Simulation summary

We ran DFT (r2SCAN) on CsNaY2Se4 (P-6m2) and found that its electron effective mass is 0.51 mₑ.
We ran DFT (r2SCAN) on Au2CaSiS4 (Pmn21) and found that its theoretical direct band gap is 2.441 eV.
In experiments on LaNbO4 (monoclinic fergusonite, C2/c), the band gap is 4.35 eV (powder, UV-vis diffuse reflectance). When LaNbO4 (I41/amd) is calculated with MGGAC, the theoretical direct band gap is 5.056 eV.
When Zr6C (P-31m) is calculated with PET-MAD-S 1.6 (machine-learned potential), the elastic stiffness coefficient c44 is 42.13 GPa, the Γ-point frequency of the computational cell's topmost phonon branch is 493.5 1/cm, the Hill-averaged Poisson ratio is 0.263, the longitudinal wave velocity of the polycrystalline aggregate is 4.989 km s⁻¹, the vt (polycrystal) is 2.829 km s⁻¹ and the Debye characteristic temperature from elastic data is 337.7 K.
When Ca2Co3Pt (R-3m) is calculated with PBEsol+DMFT, the highest long-lived on-site d-electron moment in the paramagnetic (PM) phase is 0.929 μ_B, the maximum equal-time d-shell moment is 1.601 μ_B and the quasi-particle mass in units of the bare band mass is 2.880.
We ran PET-MAD-S 1.6+D3(BJ) (machine-learned potential) on MgSe (R3m) (+1.6% [1-100] uniaxial strain) and found that its V/N is 26.1 Å^3/atom.
When BCl (P42/nmc) (under 2 GPa pressure) is calculated with HSE06+D3, the theoretical direct band gap is 4.165 eV.
Experiment gives Ag3PS4 (Pmn21) a volume of 21.32 Å³/atom (diffraction). We ran hybrid DFT (HSE06) on Ag3PS4 (Pmn21) and found that its V/N is 22.0 Å^3/atom.
When FeSnSi (I4/mmm) is calculated with DFT (PBEsol), the ΔE_mix vs. P4/mmm FeSi2 and P4/mmm FeSn2 is 55.58 meV per atom, the Hill-averaged Poisson ratio is 0.236, the longitudinal wave velocity of the polycrystalline aggregate is 5.834 km s⁻¹, the vt (polycrystal) is 3.430 km s⁻¹ and the Debye characteristic temperature from elastic data is 456.9 K.
When ordered SrSe0.25Te0.75 (Cmmm) is calculated with DFT (r2SCAN), the E_f is -2.11 eV atom⁻¹.
When FeNi4 (I4/m) is calculated with DFT (r2SCAN), the E_f is -0.06 eV atom⁻¹.
When MgLaZn2In (F222) is calculated with rev-vdW-DF2, the theoretical band gap is 0.00 eV.
When Ti6Mn3TlSn2 (Cmmm) is calculated with hybrid DFT (HSE06), the lowest zone-center optical phonon frequency (negative if imaginary) is 77.73 1/cm.
Measurements on unstrained CeO2 (Fm-3m) find a volume of 13.19 Å³/atom (295 K, diffraction). When ceria (CeO2) (Fm-3m) (-1.5% uniaxial strain along [001]) is calculated with PET-OMat-S+D3(BJ) (machine-learned potential), the V/N is 13.2 Å^3/atom.
We ran DFT (PBEsol) on ordered Rb2S0.5Se0.5 (P4/mmm) and found that its elastic stiffness coefficient c33 is 29.35 GPa, its elastic stiffness coefficient c44 is 6.46 GPa, its Hill-averaged Poisson ratio is 0.302, its longitudinal wave velocity of the polycrystalline aggregate is 2.905 km s⁻¹, its vt (polycrystal) is 1.546 km s⁻¹ and its Debye characteristic temperature from elastic data is 150.6 K.
We ran hybrid DFT (HSE06) on YMgB4 (P6/mmm) ((2+2) SL) and found that its theoretical band gap is 0.00 eV.
We ran HLE17 on Au3AgZn2 (P4/mmm) and found that its theoretical band gap is 0.00 eV.
We ran DFT (LDA) on Mg3GeN (Pm-3m) and found that its V/N is 14.7 Å^3/atom.
When CuAg2In (I4/mmm) is calculated with PET-MAD-S 1.6 (machine-learned potential), the V/N is 16.9 Å^3/atom.
We ran r2SCAN-L on Al5N4P (I-4m2) and found that its density of electronic states g(E) within roughly 0.2 eV on either side of the Fermi level is 0.045 states/eV per atom.
We ran hybrid DFT (HSE06) on Cd3In2GaP3Se3 (Cm) (under 2 GPa pressure) and found that its V/N is 25.3 Å^3/atom.
We ran DFT (LDA) on LiTaO2 (P63/mmc) and found that its E_f is -2.73 eV atom⁻¹.
We ran MS0 on Hf2V3Mn (R-3m) and found that its density of electronic states g(E) within roughly 0.2 eV on either side of the Fermi level is 1.049 states/eV per atom.
Experimentally, CuSeO3 (phase not stated) at ambient pressure has a band gap of 3.9 eV. When CuSeO3 (P-1) (under 2 GPa pressure) is calculated with GW (G₀W₀@HSE06) (remark: not the ground state), the theoretical band gap is 4.64 eV.